| crystal | space group | case | method | remark | result | experiment |
|---|---|---|---|---|---|---|
| γ-InSe | R3m | +3% shear strain between [1-100] and [0001] | HSE06+D3 | - | avg. NN distance rNN 2.638 Å; shortest In nearest-neighbour distance 2.637 Å; maximum first-shell In–neighbour separation r_max 2.788 Å | - |
| intermetallic Ti2IrNi3 | R-3m, rhombohedral | - | PET-OMat-S (machine-learned potential) | - | K0 206 GPa | - |
| Al5In2As4P3 | R3m, rhombohedral | - | PBEsol | - | me* 0.35 m0 | - |
| CsCl-type iron monosilicide | - | (001) biaxial strain, ε = +1% | HISS | - | wavenumber of the lowest-lying optical phonon at the Brillouin zone centre (negative if imaginary) 327.3 cm⁻¹ | - |
| Zn3Se2Te | P3m1, trigonal | - | Stillinger-Weber (force field) | - | elastic constant C44 25.52 GPa; VRH Poisson's ratio 0.316; longitudinal sound velocity vl (polycrystalline) 4.728 km s⁻¹; transverse elastic wave velocity in the polycrystal 2.451 km s⁻¹; θD from the mean sound velocity 280.3 K | - |
| scandium hafnium telluride Sc2HfTe4 | Cmmm, orthorhombic | (001) biaxial strain, ε = -1% | r2SCAN | - | wavenumber of the lowest-lying optical phonon at the Brillouin zone centre (negative if imaginary) 43.02 cm⁻¹ | - |
| yttrium thallium lead iodide YTlPbI6 | P312, trigonal | - | PBEsol | - | enthalpy of formation -1.16 eV per atom | - |
| ordered WS1.5Te0.5 | Pm, monoclinic | - | optPBE-vdW | - | volume 21.1 A^3/atom | - |
| CsScTe2 | C2/c | - | HSE06 | - | volume 47.2 A^3/atom | - |
| rhodium silicide | P2_1/c, monoclinic | - | HSE12s | - | volume 12.8 A^3/atom | volume = 13.04 Å³/atom (diffraction) |
| Ga4AgCuAs2Te4 | C222, orthorhombic | - | r2SCAN | doubtful: the gap is so narrow that the bands may be inverted | me* 0.03 m0 | - |
| GaAl2Ag3Au3Y3 | Imm2, orthorhombic | +2.4% [001] uniaxial strain | PET-MAD-S 1.6 (machine-learned potential) | without LO-TO splitting | highest optical phonon frequency at Γ 213 cm⁻¹ | - |
| hafnium indium gallium nitride Hf4InGaN2 | P-6m2, hexagonal | - | LDA | - | mean density of states in a window of roughly ±0.2 eV centred on EF 0.297 states/eV per atom | - |
| cesium magnesium cadmium bromide Cs2MgCdBr6 | Fm-3m, cubic | - | PBEsol | - | total (electronic + ionic) dielectric constant 12.6 | - |
| silver tetracyanoborate | P-43m, cubic | +1.5% [111] uniaxial strain | LDA | - | volume 17.7 A^3/atom | - |
| lutetium sulfide | R-3, rhombohedral | - | r2SCAN | - | theoretical lowest direct band-gap energy E_dir 3.050 eV | - |